Within PET-OMat-S (machine-learned potential), orthorhombic PtSn4 (space group Ccce, no. 68) is found to have a volume of 24.8 Å³ per atom. Measurements on it find a volume of 23.39 Å³/atom (diffraction).

Within MACE-MPA-0 (machine-learned potential), tetragonal Na2MnCoAs2 (space group P-4m2, no. 115) ((110) plane strained biaxially by +1.6%) is found to have a volume of 19.1 Å³ per atom.

Within PBEsol, Li2AgSn (space group F-43m) is found to have a volume of 17.1 Å³ per atom. In the lab, Li2AgSn (F-43m) shows a volume of 17.58 Å³/atom (diffraction).

α-lithium nitride (uniaxial strain ∥ [0001]: +1%, transverse dimensions constant) was studied in PBEsol, where its calculated smallest direct gap equals 1.222 eV.